Computed values

SBN50 (BaSrNb₄O₁₂) [P2/m, monoclinic]
functional: PBEsol
volume: 13.5 Å³/atom

La₆RuSn₂ [P6̄2m, hexagonal]
functional: PBEsol
volume: 29.6 Å³/atom

SrNiH₆ [R3̄m, rhombohedral]
functional: r²SCAN+rVV10
volume: 9.2 Å³/atom

potassium metathioborate (KBS₂) [R3̄c, rhombohedral]
functional: r2SCAN
volume: 24.8 Å³/atom
observed: volume = 24.41 Å³/atom (diffraction)

TaNb₂Mo₂W [C2/m, monoclinic]
functional: PET-MAD-S 1.6 (machine-learned potential)
volume: 16.8 Å³/atom

SrCaZnS₃ [Cmcm, orthorhombic]
functional: SevenNet-0 (machine-learned potential)
volume: 23.7 Å³/atom

terbium orthotantalate (TbTaO₄) [C2/c, monoclinic]
functional: SevenNet-l3i5 (machine-learned potential)
volume: 12.7 Å³/atom

Zn2GeSiAs4 [I-4]
functional: r²SCANh
volume: 21.9 Å³/atom

Zr₂Rh₂InGa [Amm2, orthorhombic]
functional: PET-MAD-S 1.6 (machine-learned potential)
volume: 17.8 Å³/atom

Cd₃HgMg₄S₂Se₆ [Cm, monoclinic]
functional: PET-OMAD-S (machine-learned potential)
volume: 26.3 Å³/atom

AuInSn [C2/m, monoclinic]
functional: PBEsol
volume: 24.1 Å³/atom

CoPd [Pmma, orthorhombic]
functional: r2SCAN
volume: 13.2 Å³/atom